DFT results

Formula & Symmetry & System & Method & Remark & Highest optical phonon frequency at Γ [1/cm] & measured \\
\hline
CsCl-type RuSi & - & +3.38% shear strain between [110] and [001] & PET-OMAD-S (machine-learned potential) & without LO-TO splitting & 282 & - \\
ordered Hf0.75Ti0.25P & P3m1, No. 156 & - & HSE06 & without LO-TO splitting & 402 & - \\
La3AlS6 & P3m1 & - & PET-OMAD-S+D3(BJ) (machine-learned potential) & without LO-TO splitting & 355 & - \\
LiZnAs & P63mc & - & PET-OMAD-S (machine-learned potential) & without LO-TO splitting & 313 & - \\
Zr3CuAu2Ga3Sn3 & P-1, No. 2 & -1% biaxial strain in the (010) plane & PET-MAD-S 1.6 (machine-learned potential) & without LO-TO splitting & 231 & - \\
CsKLi2O2 & Cm & - & r²SCAN & without LO-TO splitting & 672 & - \\
4H-ZnS & P63mc, No. 186 & +1.2% uniaxial strain along [11-20] & PBEsol & without LO-TO splitting & 336 & unstrained ZnS (F-43m): highest zone-centre phonon = 277 cm⁻¹ (Raman scattering at room temperature) \\
magnesium gallium silicide (Mg2GaSi) & Amm2, No. 38 & - & r²SCAN & without LO-TO splitting & 347 & - \\